DFT results

Calculations on D022 VPt3 (I4/mmm) with r²SCAN yield a maximum local moment m_max of 1.36 μ_B, a magnetisation μ0M of 0.00 T, an abs(P(EF)) of 0.0 % and a magnetic energy difference ΔE = E_other − EFM (lowest-energy other order) of -21 meV per magnetic atom. In experiments on VPt3 (I4/mmm), the saturation moment per atom is 0.025 μB (4.2 K, high-field magnetization to 150 kOe). In experiments on VPt3 (phase not stated), the ordered moment is 1 μB (for V, 1.7 K, atomically ordered). Calculations on orthorhombic LaCrSe3 (Pnma) with HSE yield a calculated Eg of 0.42 eV. With r²SCAN, we obtain for NbFeP (Pnma) a calculated Eg of 0.00 eV. Calculations on rhombohedral LuZr2N2 (R-3m) with r²SCAN yield a ρ_calc of 8.52 g cm⁻³, an E_hull (compound itself excluded from the hull) of 53 meV per atom, an atomisation energy per atom of 6.66 eV per atom and a DOS(EF) of 0.52 per eV per atom. With GW (G₀W₀@r²SCAN), we obtain for TlCl (Pm-3m) (start: r²SCAN) a calculated Eg of 3.66 eV. When TlCl (Pm-3m) is measured, the band gap is 3.2 eV (cubic). Calculations on nevskite (BiSe) with GGA-PBE yield a magnetization M of 0.00 μ_B/atom. Calculations on Ca3Ho4O9 (C2/m) with r²SCAN (remark: 4f moments left out) yield a magnetization M of 0.00 μ_B/atom. With r²SCAN, we obtain for triclinic Na3BiCdO5 (P-1) a ΔHf of -1.49 eV per atom. With r²SCAN, we obtain for cubic MgZr3H8 (Pm-3m) a ρ_calc of 4.71 g cm⁻³, an atomisation energy per atom of 3.66 eV per atom and a DOS(EF) of 0.10 per eV per atom. Calculations on tetragonal Cs2ClF (P4/mmm) with r²SCAN yield a magnetization M of 0.00 μ_B/atom. With r²SCAN, we obtain for hexagonal BaHgPb (P6_3/mmc) a ΔHf of -0.64 eV per atom. Calculations on ZnCoF5 (C2/c) (no spin) with r²SCAN+U yield a ΔHf of -2.23 eV per atom.